Tl3VS4 [I-43m] was studied in HSE06, where its computed band gap equals 2.91 eV. Measurements on it find a band gap of 1.76 eV (cubic, photoconductivity). Tl2TeI6 [P21/c] was studied in optB86b-vdW, where its formation energy equals -0.38 eV/atom. wurtzite BeO [P63mc] (on the r2SCAN structure) was studied in evGW0, where its computed least direct gap equals 11.51 eV. Experimentally, it has a band gap of 10.6 eV (wurtzite). tetragonal Ta₅Si₃ was studied in PBE+D3, where its formation energy equals -0.69 eV/atom. In experiments on it, the formation enthalpy is -335 kJ/mol (298 K). Within PBE0, ZnTe [F-43m] is found to have a computed band gap of 2.77 eV. Measurements on ZnTe (F-43m) find a band gap of 2.25 eV (sphalerite, at Γ). zinc-blende HgTe was studied in OFR2, where its isotropic shear modulus equals 13.3 GPa, its isotropic Young's modulus equals 36.0 GPa, its isotropic Poisson's ratio equals 0.358, its elastic constant C11 equals 52.0 GPa, its elastic constant C12 equals 37.4 GPa and its elastic constant C13 equals 37.4 GPa. As measured, HgTe (F-43m) has a shear modulus of 14.7 GPa, a Young's modulus of 39.4 GPa (290 K, Hill average from single-crystal stiffnesses), a Poisson's ratio of 0.344 (isotropic average of measured elastic constants), a C11 of 54.8 GPa (zincblende, 290 K) and a C12 of 38.1 GPa (zincblende, 290 K). Within HSEsol, chalcopyrite CuGaTe₂ [I-42d] is found to have a lattice constant a of 5.988 Å and a lattice constant c of 11.895 Å. Experiment gives CuGaTe2 (I-42d) a = 5.99, c = 11.91 Å (experimental value quoted from Hahn et al.). Within RPBE, beta′-Ni₂TiAl is found to have a spin moment of Ni of 0.00 μB. Within LDA, ceria (CeO₂) [Fm-3m] is found to have a computed least direct gap of 2.11 eV. Measurements on it find a smallest direct gap of 3.27 eV (cubic fluorite, powder, UV-vis absorption). Within LAK, Br2 Zn1 [I4₁/acd] is found to have a volume of 30.0 Å³/atom. In the lab, Br2 Zn1 (I41/acd) shows a volume of 29.42 Å³/atom (diffraction). Al [Fm-3m] was studied in vdW-DF-cx, where its elastic constant C33 equals 118 GPa, its elastic constant C44 equals 34.4 GPa and its elastic constant C66 equals 34.4 GPa. Measurements on Al (Fm-3m) find a C44 of 28.3 GPa (at room temperature, on a single crystal). Within PBE, Cs1 Cu1 S6 [P-1] is found to have a lattice constant a of 7.622 Å, a lattice constant b of 11.432 Å, a lattice constant c of 11.401 Å, a cell angle α of 74.86 degrees, a cell angle β of 83.24 degrees and a cell angle γ of 77.32 degrees. alpha-Li₃N was studied in r2SCAN, where its cohesive energy equals 2.82 eV per atom. perovskite KZnF₃ was studied in revTPSS, where its formation energy equals -2.49 eV/atom. Within BEEF-vdW, tetragonal scheelite BiVO₄ is found to have a formation energy of -1.98 eV/atom. Within r2SCAN+rVV10, Bi1 P1 S4 [Ibca] is found to have a lattice constant a of 11.058 Å, a lattice constant b of 10.600 Å and a lattice constant c of 19.535 Å. As measured, it has a = 10.601, b = 11.112, c = 19.661 Å (diffraction, on the paper's own axes). filled skutterudite LaRu₄Sb₁₂ was studied in PBE+D3, where its elastic constant C33 equals 209 GPa, its elastic constant C44 equals 40.8 GPa and its elastic constant C66 equals 40.8 GPa. Within HSEsol, Cl1 Cr1 O1 [Pmmn] is found to have a computed least direct gap of 3.49 eV. In the lab, it shows a band gap of 2.8 eV. Within PBEsol, AgGaTe2 [I-42d] is found to have a formation energy of -0.23 eV/atom. Experimentally, AgGaTe2 (I-42d) has a formation enthalpy of -140.2 kJ/mol. Within rev-vdW-DF2, La2 O7 Ti2 [P2₁] is found to have a formation energy of -3.54 eV/atom. Within LAK, hexagonal close-packed Zn is found to have a volume of 15.3 Å³/atom. In experiments on it, the volume is 15.21 Å³/atom (diffraction). Within r2SCAN+D3, L21 Ru₂VGe is found to have a volume of 13.2 Å³/atom. Within MS2, alpha-CsCl is found to have a volume of 35.5 Å³/atom. In experiments on CsCl (Pm-3m), the volume is 34.84 Å³/atom (diffraction). orthorhombic NdFeO₃ was studied in LDA, where its lattice constant a equals 5.295 Å, its lattice constant b equals 7.486 Å and its lattice constant c equals 5.324 Å. In experiments on it, a = 5.584, b = 7.764, c = 5.453 Å (powder XRD, on the paper's own axes). cubic ZnS was studied in r2SCAN, where its electronic permittivity equals 5.43. As measured, it has an electronic permittivity of 5.2 (sphalerite). B1 N1 [F-43m] was studied in r2SCAN-L, where its lattice constant a equals 3.619 Å. Experiment gives it a = 3.615 Å (cubic (fcc)). AlB2-type MgB₂ [P6/mmm] was studied in MS2, where its longitudinal speed of sound equals 10.9 km/s, its transverse speed of sound equals 6.81 km/s and its Debye temperature equals 1027 K. In experiments on MgB2 (P6/mmm), the Debye temperature is 1050 K (fitted between 20 and 50 K, from the heat capacity's T³ term, on a powder). Si3 U1 [Pm-3m] was studied in revPBE+D3, where its net magnetic moment equals 0.00 μB/atom. Within HSE06, zinc-blende GaP [F-43m] is found to have a volume of 20.4 Å³/atom. In the lab, it shows a volume of 20.24 Å³/atom (diffraction). Ce1 Ru2 Si2 [I4/mmm] was studied in OFR2, where its lattice constant a equals 4.172 Å and its lattice constant c equals 9.613 Å. In experiments on Ce1 Ru2 Si2 (I4/mmm), a = 4.197, c = 9.797 Å (body-centred tetragonal ThCr2Si2 type, diffraction). chalcopyrite LiGaTe₂ was studied in rev-vdW-DF2, where its formation energy equals -0.60 eV/atom. Within HSE06+D3, rock-salt SrSe [Fm-3m] is found to have a static dielectric constant of 9.8. When it is measured, the static permittivity is 8.5.